Computed values

PBEsol predicts that ordered Zn<sub>0.2</sub>Hg<sub>0.8</sub>Se<sub>0.4</sub>Te<sub>0.6</sub> (space group No. 119) has a volume of 30.8 Å³/atom.
r²SCAN gives MgBeGe2P4 (space group I-4) (-3.6% biaxial strain in the (001) plane) a volume of 18.9 Å³/atom.
r²SCAN gives BaRhO<sub>6</sub>I (space group No. 149) (+6.75% shear strain between [11-20] and [0001]) a static dielectric constant of 10.8.
AM05 gives Sr<sub>2</sub>BaIn (space group No. 99) (remark: doubtful: it relaxed to a cell whose proportions differ from the given one's by over 8%) a lowest optical phonon at the zone centre (negative if imaginary) of 58.12 cm⁻¹.
N12 predicts that InGaAsSb (space group Pmm2) (remark: without LO-TO splitting) has a highest zone-center phonon frequency of 233 cm-1.
AM05 predicts that V<sub>5</sub>Mo<sub>2</sub> (space group No. 139) (at 2.5 GPa) has a density of states within about 0.2 eV of the Fermi level of 1.200 states/eV per atom.
r²SCAN predicts that MgCoNi<sub>2</sub>C (space group No. 123) has a density of states within about 0.2 eV of the Fermi level of 0.631 states/eV per atom, a Drude plasma energy (mean over directions) of 3.265 eV, a Drude plasma energy (in the basal plane) of 2.970 eV, a Drude plasma energy (along c) of 3.785 eV, a resistivity times mean free path, ρλ (mean over directions) of 13.34 10⁻¹⁶ Ω m² and a resistivity times mean free path, ρλ (in the basal plane) of 17.07 10⁻¹⁶ Ω m².
PET-OMAD-S (machine-learned potential) gives Al<sub>7</sub>As<sub>2</sub>Sb<sub>5</sub> (space group No. 160) (+1% uniaxial strain along [11-20]) a volume of 27.4 Å³/atom.
PET-OMat-S (machine-learned potential) gives ScAgAl (space group No. 38) a highest zone-centre vibration of the computed cell of 290.4 cm⁻¹.
r²SCAN predicts that ordered TaTe<sub>1.5</sub>Se<sub>0.5</sub> (space group No. 164) has a density of states within about 0.4 eV of the Fermi level of 0.510 states/eV per atom.
PBEsol gives Al<sub>2</sub>CO (space group No. 166) (at 6 GPa) (remark: without LO-TO splitting) a highest zone-center phonon frequency of 790 cm-1.
TM gives Ga2B4N3P3 (space group C222) a mean electron effective mass of 0.25 m_e.
PBEsol gives GePbSi<sub>2</sub>C<sub>3</sub>Sn (space group No. 8) a volume of 15.7 Å³/atom.
PBEsol predicts that Na<sub>2</sub>ScAsS<sub>4</sub> (space group No. 10) has a bulk modulus of 55 GPa.
N12 predicts that cubic CdSe (space group No. 216) has a volume of 28.5 Å³/atom. When CdSe (P63mc) is measured, the volume is 28.05 Å³/atom (diffraction).
SevenNet-0 (machine-learned potential) gives MgLa<sub>2</sub>SiO<sub>6</sub> (space group No. 87) a volume of 11.4 Å³/atom.
SevenNet-l3i5 (machine-learned potential) gives ZnCoP<sub>2</sub>O<sub>7</sub> (space group No. 1) (remark: without LO-TO splitting) a highest zone-center phonon frequency of 1072 cm-1.
SevenNet-l3i5 (machine-learned potential) predicts that ordered Cd<sub>0.2</sub>Zn<sub>0.8</sub>Se<sub>0.8</sub>Te<sub>0.2</sub> (space group No. 160) has a volume of 25.9 Å³/atom.
PBEsol gives CsPbBr3 (space group I4/mcm) (+1.6% biaxial strain in the (110) plane) an energy relative to the unstrained cell of 3.010 meV/atom and a mean in-plane stress, positive in tension of 0.746 GPa.
r²SCAN predicts that SrMg<sub>2</sub>Hf<sub>2</sub>O<sub>7</sub> (space group No. 139) has a mean electron effective mass of 0.53 m_e.
OFR2 gives TiCuGe (space group No. 129) (on the lattice of ZrCuGe) a density of states within about 0.2 eV of the Fermi level of 0.600 states/eV per atom.
HSE12 gives SrPd<sub>2</sub>Au<sub>4</sub> (space group No. 139) a theoretical band gap of 0.00 eV.
vdW-DF3-opt1 gives NaCaLaF<sub>6</sub> (space group No. 143) (-1% biaxial strain in the (0001) plane) a volume of 13.0 Å³/atom.
PBEsol gives Sr3Sc2Cu2O5Te2 (space group I4/mmm) a lowest optical phonon at the zone centre (negative if imaginary) of -49.36 cm⁻¹, a mean electronic relative permittivity of 6.698 and a long-wavelength refractive index (mean over directions) of 2.588.
BEEF-vdW gives AsSb3Se3Te3 (space group Pm) a formation energy of -0.15 eV/atom.
r²SCAN gives ZnZrF<sub>6</sub> (space group No. 148) (remark: without LO-TO splitting) a highest zone-center phonon frequency of 664 cm-1.
PBEsol+DMFT gives MoPtAl<sub>2</sub> (space group No. 123) (-3% biaxial strain in the (001) plane) a largest lasting moment of a d shell in the paramagnet of 0.444 μB, a largest instantaneous moment of a d shell of 1.772 μB and a mass enhancement of the quasiparticles of 1.360.
HSE06 predicts that Ag<sub>2</sub>ZnSiS<sub>2</sub>Te<sub>2</sub> (space group No. 5) has a lowest optical phonon at the zone centre (negative if imaginary) of 45.05 cm⁻¹.
HSE06 predicts that NbAgCo<sub>2</sub>Ni<sub>2</sub> (space group No. 44) (remark: doubtful) has a highest zone-centre vibration of the computed cell of 367.0 cm⁻¹ and an energy of mixing from NbAgCo4 and NbAgNi4 in the F-43m structure of -9.916 meV/atom.
PBEsol gives Zr<sub>5</sub>In<sub>3</sub> (space group No. 65) a bulk modulus of 101 GPa.
LDA predicts that Al<sub>3</sub>As<sub>2</sub>Sb (space group No. 156) has a formation energy of -0.33 eV/atom.
HSEsol gives Mo<sub>6</sub>SiAs (space group No. 200) a density of states within about 0.2 eV of the Fermi level of 0.422 states/eV per atom.